Simulation summary

When lead substituting for titanium (site 2 of 2) in ordered Hf0.25Ti0.75N [R-3m, rhombohedral] (site fraction 1/12) is calculated with PBEsol, the N(E) within ~0.4 eV of EF is 0.419 states/eV per atom.

We ran LDA on MoSiC2 [P3m1, trigonal] and found that its N(E) within ~0.4 eV of EF is 0.391 states/eV per atom.

When the (111) surface of Mn [Fm-3m] (14.0 Å film) is calculated with r2SCAN (remark: doubtful), the surface energy per unit area is 2.9 J/m².

When Bi2Sb2SeTe5 [Pm, monoclinic] is calculated with PBE+D3(BJ), the atomic volume is 32 A^3/atom.

When indium substituting for germanium in ordered CoGe0.25Si0.75 [R3, rhombohedral] (site fraction 1/4) is calculated with PBE (remark: doubtful: it includes the strain energy of another functional's geometry), the substitution energy is 1.6 eV.

We ran PBE on a (001) slab of theta-alumina (10.9-Å-thick slab) and found that its ionization potential (IP) is 6.6 eV.

We ran PBEsol on a (100) slab of ordered Sn0.5Si0.5O2 [P-421m, tetragonal] (6.7-Å-thick slab) and found that its mean nearest-neighbour distance is 1.790 Å, its geometric slab thickness excluding atomic radii is 6.514 Å and its minimum interatomic distance is 1.687 Å.

We ran r2SCAN on a neutral nitrogen monovacancy (next to 3 Si) in ordered Ge0.5Si2.5N4 [I-4, tetragonal] (supercell of 28 atoms) and found that its avg. 1NN radial relaxation around the defect (+ outward, − inward) is -0.041 Å and its maximum change in position of a host atom is 0.165 Å.

We ran GFN1-xTB (tight binding) on In3GaAl4P6As2 [Cm] and found that its isotropic shear modulus μ (Hill approximation) is 27.39 GPa, its Hill Young's modulus EH is 72.48 GPa, its highest Gamma-point phonon wavenumber of the calculated cell is 396.6 cm-1, its Poisson's ratio νH in the Hill approximation is 0.323, its Vickers hardness predicted by an empirical model is 4.135 GPa and its polycrystalline longitudinal elastic wave velocity vl is 5.225 km/s.

We ran HSE06@PBE on claudetite I (arsenic trioxide) and found that its calculated bandgap is 5.0 eV. In experiments on it, the band gap is 4.0 eV (monoclinic).

When NdMn2Si2 [I4/mmm] is calculated with PET-OMat-S (machine-learned potential), the atomic volume is 16 A^3/atom. When it is measured, the volume is 16.99 Å³/atom (diffraction).

We ran optB86b-vdW on a two-dimensional (2D) nanosheet of rucklidgeite (PbBi2Te4) [R-3m, rhombohedral] (1L nanosheet) and found that its hole eff. mass (directional harmonic avg.) is 0.275 m0.

We ran HSEsol on a (001)-oriented film of ThGe2 (thorium digermanide) (approximately 10 Å thick) and found that its calculated bandgap is 0.0 eV.

We ran PBEsol+D3(BJ) on a two-dimensional (2D) nanosheet of BiSbS2I2 [Pmc21, orthorhombic] (2-layer-thick film) and found that its energy of cleavage is 1.1 J/m².

When a (001) slab of cubic strontium disilicide (8.1-Å-thick slab) is calculated with PBEsol, the surface energy per unit area is 1.0 J/m².

When HfTi4S3Se7 [P3m1, trigonal] is calculated with r2SCAN+D3(BJ), the cell length a is 3.545 Å and the lattice parameter c is 29.83 Å.

When a neutral H interstitial in rock-salt TlBr [Fm-3m] (32-atom cell) is calculated with PBE0@PBE, the calculated maximum gap around the Fermi energy is 2.817 eV, the calculated energy gap between occupied and unoccupied states is 2.817 eV, the total magnetic moment per cell is 1 μB and the largest local spin magnetic moment μ_spin is 0.225 μB. When undoped TlBr (cubic, Pm-3m) is measured, the band gap is 2.64 eV (4.2 K).

We ran PET-OMAD-S (machine-learned potential) on HfSiC2 [R3m] and found that its formation energy from the elements is 0.0 eV/atom.

When a (110) slab of zinc-blende mercury selenide [F-43m, cubic] (11.1-Å-thick slab) is calculated with PBE, the mean nearest-neighbour distance is 2.657 Å, the geometric slab thickness excluding atomic radii is 9.208 Å and the minimum interatomic distance is 2.635 Å.

When lead substituting for strontium in cubic strontium titanate (site fraction 1/8) is calculated with AM05 (remark: doubtful: it includes the strain energy of another functional's geometry), the substitution energy is 4.6 eV.

When ordered Ga1.5Al0.5S3 [Cm, monoclinic] is calculated with PET-OMat-S+D3(BJ) (machine-learned potential), the atomic volume is 19 A^3/atom.

We ran PBEsol on a neutral gallium monovacancy (site 3 of 4) in Ga4Al3As7 [Cm, monoclinic] (supercell of 42 atoms) and found that its largest local spin magnetic moment μ_spin is 0.098 μB.

When a (010) slab of ordered NiGe0.5Si0.5 [P21/m, monoclinic] (6.8-Å-thick slab) is calculated with PBE, the N(E) within ~0.2 eV of EF is 0.443 states/eV per atom.

When As substituting for Se (site 2 of 2) in Hf3S4Se2 [Cm] (1 in 6) is calculated with PBE+D3(BJ), the cell length a is 13.34 Å, the unit-cell edge length b is 3.601 Å, the lattice parameter c is 8.627 Å, the average distance from the dopant site to its 3 nearest neighbors is 2.685 Å and the ΔV_atom/V_atom is -0.995 %.

When Li4CaMgSi2 [R3m, rhombohedral] is calculated with PBE, the N(E) within ~0.2 eV of EF is 0.165 states/eV per atom.

When In4GaBAl2Sb8 [Cm] is calculated with PBEsol, the formation energy from the elements is 0.1 eV/atom.

When neutral antisite sulfur on the rhenium sublattice in NbRe3S4Te4 [R3m, rhombohedral] (24 atoms per supercell, pure elements as reference) is calculated with PET-OMat-S (machine-learned potential), the defect formation enthalpy ΔHf is 3.1 eV.

When a (110) slab of zinc-blende gallium phosphide (5.8-Å-thick slab) is calculated with revPBE, the E_vac − E_CBM is 4.8 eV. Measurements on it find an electron affinity of 3.45 eV (single crystal, (110) face, cleaved surface, approximate preliminary value, photoemission).

We ran PBEsol on a (010) slab of HfIn [Pnma, orthorhombic] (8.2-Å-thick slab) and found that its mean nearest-neighbour distance is 2.874 Å, its geometric slab thickness excluding atomic radii is 6.790 Å and its minimum interatomic distance is 2.796 Å.

We ran PET-OMat-S (machine-learned potential) on Li3MgAg4 [Im-3m] and found that its atomic volume is 17 A^3/atom.

When boron substituting for carbon (next to 3 Ti and 3 Zr) in ZrTi2C3 [P-3m1, trigonal] (site fraction 1/12) is calculated with r2SCAN, the cell length a is 3.173 Å, the lattice parameter c is 7.725 Å, the average distance from the dopant site to its 6 nearest neighbors is 2.293 Å and the ΔV_atom/V_atom is 0.918 %.

We ran PET-MAD-S 1.6 (machine-learned potential) on KNa4Ba [P-6m2, hexagonal] and found that its atomic volume is 48 A^3/atom.